Computed values

orthorhombic InGa3PSb3 (Amm2, No. 38), sulfur-on-antimony substitution (next to 3 Ga and 1 In), substituted fraction x = 1/12 by HSE06 → theoretical largest eigenvalue gap in the neighborhood of the Fermi level 0.329 eV, theoretical occupied-unoccupied gap 0.000 eV
monoclinic Ag2Al2S3Se (C2, No. 5) by B3PW91 → theoretical largest eigenvalue gap in the neighborhood of the Fermi level 3.251 eV, theoretical occupied-unoccupied gap 3.251 eV
In3GaAlSb5 (Imm2) by r²SCAN+D3(BJ) → theoretical largest eigenvalue gap in the neighborhood of the Fermi level 0.432 eV, theoretical occupied-unoccupied gap 0.432 eV
orthorhombic CuGeO3, manganese-on-copper substitution, substituted fraction x = 1/6 by HISS (remark: not the ground state) → theoretical largest eigenvalue gap in the neighborhood of the Fermi level 2.608 eV, theoretical occupied-unoccupied gap 0.945 eV, M_tot per cell 10 μB, maximum local spin moment 4.118 μB [measured: undoped CuGeO3 (Pmma): optical gap = 3.5 eV (roughly, at an unstated temperature, from the absorption edge)]
rhombohedral Rb2KCu3As2 (R-3m, No. 166) by DD-RSH-CAM → theoretical largest eigenvalue gap in the neighborhood of the Fermi level 2.534 eV, theoretical occupied-unoccupied gap 2.534 eV
orthorhombic ScAuSnS2Se (Cmcm, No. 63), bromine-on-selenium substitution, substituted fraction x = 1/6 by MS-PBEl → theoretical largest eigenvalue gap in the neighborhood of the Fermi level 0.319 eV, theoretical occupied-unoccupied gap 0.000 eV
C-type Sc2O3, tantalum-on-scandium substitution (site 1 of 2), substituted fraction x = 1/16 by HSE06 → theoretical largest eigenvalue gap in the neighborhood of the Fermi level 4.583 eV, theoretical occupied-unoccupied gap 0.468 eV, maximum local spin moment 1.187 μB [measured: undoped Sc2O3 (Ia-3): band gap = 5.9 eV (single crystal)]
ScSb3Se3Te3 (Cm), Bi substituting for Sb (site 2 of 3), 1 in 9 by HSE06+D3(BJ) → theoretical largest eigenvalue gap in the neighborhood of the Fermi level 0.483 eV, theoretical occupied-unoccupied gap 0.483 eV
CsNaC2 (Pbcm), neutral C vacancy (5-fold site), 32-atom cell by r²SCAN+D3(BJ) (remark: doubtful: a label or description may not fit the structure that was computed) → theoretical largest eigenvalue gap in the neighborhood of the Fermi level 1.024 eV, theoretical occupied-unoccupied gap 1.024 eV
cubic NaLi2Sb (Fm-3m, No. 225), neutral sodium antisite on the lithium site, 32 atoms/cell by B1WC → theoretical largest eigenvalue gap in the neighborhood of the Fermi level 1.437 eV, theoretical occupied-unoccupied gap 1.437 eV
cubic ZnO2 by HSE06 → theoretical largest eigenvalue gap in the neighborhood of the Fermi level 4.513 eV, theoretical occupied-unoccupied gap 4.513 eV [measured: ZnO2 (Pa-3): band gap = 4.5 eV (nanostructure, optical measurement)]
orthorhombic Cs2ZrSe3 (Cmcm, No. 63) by HISS → theoretical largest eigenvalue gap in the neighborhood of the Fermi level 2.586 eV, theoretical occupied-unoccupied gap 2.586 eV
monoclinic In5GaN6 (P2, No. 3), zinc-on-indium substitution (site 2 of 3), substituted fraction x = 1/10 by r²SCANh → theoretical largest eigenvalue gap in the neighborhood of the Fermi level 0.524 eV, theoretical occupied-unoccupied gap 0.000 eV
monoclinic K2YBiS4 (P2/m, No. 10), cadmium-on-bismuth substitution, substituted fraction x = 1/4 by HSE06 → theoretical largest eigenvalue gap in the neighborhood of the Fermi level 3.083 eV, theoretical occupied-unoccupied gap 0.000 eV
Bi2Sb2Se3Te3, S substituting for Se (3-fold site) in a sheet, 1 in 6 by HSE06 → theoretical largest eigenvalue gap in the neighborhood of the Fermi level 0.855 eV, theoretical occupied-unoccupied gap 0.855 eV
cubic Gd2Hf2O7 (Fd-3m, No. 227) by RS-DDH → theoretical largest eigenvalue gap in the neighborhood of the Fermi level 5.277 eV, theoretical occupied-unoccupied gap 5.277 eV, maximum local spin moment 6.927 μB